DFT results

compound & space group & functional & remark & result & lab value \\
\hline
CsPtIO₆ & #149 & r2SCAN meta-GGA & - & effective mass of electrons 1.90 m₀ & - \\
C₈H₄Br₆ & #15 & HSE06 hybrid DFT & - & calculated E_g 4.0 eV & - \\
ordered K₁.₅Li₀.₅PaSe₃ & #12 & r²SCAN+rVV10 & - & shortest Pa–Se distance 2.87 Å; shortest Li–Se distance 2.95 Å; shortest K–Se distance 3.24 Å & - \\
Ta₃V₈Au & #156 & r2SCAN meta-GGA & - & bare plasma frequency ω_pl 2.40 eV; v_F,rms 1.93 ×10⁵ m/s; ρ_0λ product 18.2 ×10⁻¹⁶ Ω m²; minimum plasma frequency 1.08 eV; max. plasma freq. 2.83 eV; ρλ product along the best axis 13.4 ×10⁻¹⁶ Ω m² & - \\
RbGe & #218 & r2SCAN meta-GGA & - & volume 36 Å³ per atom & volume 35.92 Å³/atom (296 K, diffraction) \\
CuMgF₄ & #140 & r2SCAN meta-GGA & - & net spin moment 0.0 μB per atom & - \\
Na₅TlSn₃ & #14 & HSE06 hybrid DFT & - & calculated E_g 0.5 eV & - \\
Ba2SrCaAu & P4/mmm & r2SCAN meta-GGA & metallic, and in good metals electrons carry most of the heat & κ_e (Wiedemann–Franz, 300 K) 19 W/(m K); ratio of bulk to shear moduli (K/G) 1.96; longitudinal acoustic velocity 2.76 km s⁻¹; v_t 1.52 km s⁻¹; Debye sound velocity v_D 1.70 km s⁻¹; characteristic Debye temperature Θ 137 K; minimum lattice thermal conductivity κ_min 0.24 W/(m K) & - \\